{"compound": "LaYMo2N6", "space_group": "Pm", "method": "DFT-r2SCAN", "average volume per atom [Å³/atom]": 16.1}
{"compound": "CsMgAs", "space_group": "P4/nmm, no. 129", "method": "DFT-PBEsol", "average volume per atom [Å³/atom]": 30.0}
{"compound": "In5GaAl2O12", "space_group": "P1", "method": "DFT-PBEsol", "average volume per atom [Å³/atom]": 11.5}
{"compound": "BaSrCa2S4", "space_group": "Cmmm, no. 65", "method": "DFT-HSE06", "average volume per atom [Å³/atom]": 26.9}
{"compound": "chalcopyrite zinc germanium nitride", "system": "(001) in-plane biaxial strain of +0.5%", "experimental value": "unstrained ZnGeN2 (Pna21): volume 11.40 Å³/atom (diffraction)", "method": "N12", "average volume per atom [Å³/atom]": 11.3}
{"compound": "Ti3RuCd2", "space_group": "P4/mmm, no. 123", "method": "DFT (LDA)", "average volume per atom [Å³/atom]": 16.2}
{"compound": "Zr4Al5B3", "space_group": "P-6m2, no. 187", "method": "HSE12s", "average volume per atom [Å³/atom]": 15.1}
{"compound": "TlCdRhCl6", "space_group": "P312, no. 149", "method": "DFT-PBEsol", "average volume per atom [Å³/atom]": 27.5}
{"compound": "CrAu3", "space_group": "Pm-3m, no. 221", "method": "PET-OMat-S (machine-learned potential)", "remark": "not the ground state", "average volume per atom [Å³/atom]": 17.4}
{"compound": "MgCdZnSe3", "space_group": "Imm2", "method": "r²SCAN+SOC", "average volume per atom [Å³/atom]": 25.9}
{"compound": "L12 yttrium trialuminide", "space_group": "Pm-3m, no. 221", "method": "vdW-DF-cx", "average volume per atom [Å³/atom]": 19.0}
{"compound": "In4Ga2As3Sb3", "space_group": "P3m1", "system": "-0.5% uniaxial strain along [1-100]", "method": "HISS", "average volume per atom [Å³/atom]": 29.2}
{"compound": "Ca4BaTe5", "space_group": "I4/mmm, no. 139", "method": "DFT-r2SCAN", "average volume per atom [Å³/atom]": 35.1}
{"compound": "ZrPd2Mg", "space_group": "Fm-3m, no. 225", "method": "MS-B86bl", "average volume per atom [Å³/atom]": 17.4}
{"compound": "Hf6C", "space_group": "P-31m, no. 162", "method": "DFT-r2SCAN", "average volume per atom [Å³/atom]": 20.2}
{"compound": "Au2SnSb2", "space_group": "C2/m, no. 12", "method": "DFT-HSE06", "average volume per atom [Å³/atom]": 24.0}
{"compound": "SbTeSe", "space_group": "P-1", "method": "DFT-HSE06", "remark": "doubtful: the cell's symmetry or starting geometry may have kept it from a lower structure", "average volume per atom [Å³/atom]": 31.4}
{"compound": "L12 scandium trialuminide", "method": "DFT (LDA)", "average volume per atom [Å³/atom]": 16.4}
{"compound": "A15 V3Co", "method": "DFT (LDA)", "average volume per atom [Å³/atom]": 11.8}
{"compound": "Mn4Zn3GaSi4", "space_group": "Amm2, no. 38", "method": "DFT-PBEsol", "average volume per atom [Å³/atom]": 13.4}
{"compound": "PtB (platinum monoboride)", "space_group": "Cmcm, no. 63", "experimental value": "PtB (P63/mmc): volume 9.91 Å³/atom (diffraction)", "method": "DFT-HSE06", "average volume per atom [Å³/atom]": 10.6}
{"compound": "Ga3AlAs2Sb2", "space_group": "R3m", "system": "+2% uniaxial strain along [1-100]", "method": "Hartree-Fock", "average volume per atom [Å³/atom]": 27.3}
{"compound": "AlSc3Ru2", "space_group": "P4/mmm, no. 123", "method": "PET-OMat-S (machine-learned potential)", "average volume per atom [Å³/atom]": 17.6}
{"compound": "Mg2H2O3", "space_group": "P-3m1, no. 164", "system": "-3% uniaxial deformation along [11-20]", "method": "DFT (LDA)", "average volume per atom [Å³/atom]": 7.8}